{"compound": "GaFeMnV(110)", "space_group": "F-43m", "system": "4.0 Å film", "method": "r2SCAN+rVV10", "remark": "doubtful", "magnetic moment [μ_B/atom]": 0.8}
{"compound": "ErIr2Si2", "space_group": "I4/mmm", "method": "hybrid DFT (HSE06)", "spin polarisation of the electronic states near the Fermi level [%]": 1.17, "maximum local spin moment [μ_B]": 3.005, "experiment": "ordered moment = 8.76 μB (for Er, neutron diffraction and Mössbauer study)"}
{"compound": "TiTa3C4", "system": "(11-20)-oriented slab, about 8 Å thick ({110} on the underlying cubic axes), with Nb for the outermost Ta", "method": "hybrid DFT (HSE06)", "work function [eV]": 3.8}
{"compound": "IrRu2(10-10)", "space_group": "P-3m1", "system": "4.7 Å film", "method": "v2-sregTM", "remark": "doubtful", "N(E) within ~0.2 eV of EF [states/eV per atom]": 1.324}
{"compound": "AlInLi2Se4", "space_group": "I-42m", "system": "neutral Li-site vacancy, 40-atom cell", "method": "hybrid DFT (HSE06)", "computed maximum bandgap in the neighbourhood of the Fermi energy [eV]": 2.091, "computed gap between the highest occupied and lowest unoccupied levels [eV]": 0.000, "total spin magnetic moment of the cell [μ_B]": 1, "maximum local spin moment [μ_B]": 0.134}
{"compound": "Pb3Sn2Se5", "space_group": "R-3m", "system": "(11-20) surface, 4.3 Å film", "method": "MVS", "IP [eV]": 5.0}
{"compound": "Ti3Ir2Ga3", "space_group": "P-62m", "system": "neutral Ti-on-Ir antisite, 24-atom cell, from the pure elements", "method": "r2SCAN+SOC", "remark": "doubtful: it includes the strain energy of another functional's geometry", "ΔEf [eV]": 2.9}
{"compound": "Ni2PdPtSi2", "space_group": "P4mm", "system": "Co atom occupying a Ni lattice site, 1 in 8", "method": "MGGAC", "N(E) within ~0.4 eV of EF [states/eV per atom]": 0.186}
{"compound": "InY2P", "space_group": "R-3m", "method": "DFT (PBEsol)", "N(E) within ~0.4 eV of EF [states/eV per atom]": 0.510}
{"compound": "Al2InB2As5(010)", "space_group": "Cm", "system": "3.8 Å film", "method": "BEEF-vdW", "remark": "doubtful: it includes the strain energy of another functional's geometry", "γ_surf [J m⁻²]": 0.5}
{"compound": "Bi2Cu2LaS2O4", "space_group": "C2/m", "system": "Cl atom occupying a S lattice site, 1 in 8", "method": "SG4", "remark": "doubtful: it includes the strain energy of another functional's geometry", "substitution energy [eV]": -0.9}
{"compound": "wurtzite-stannite HgCu2SiS4", "system": "Tl atom occupying a Hg lattice site, 1 in 4", "method": "WC", "remark": "doubtful", "total spin magnetic moment of the cell [μ_B]": 0.331, "maximum local spin moment [μ_B]": 0.059}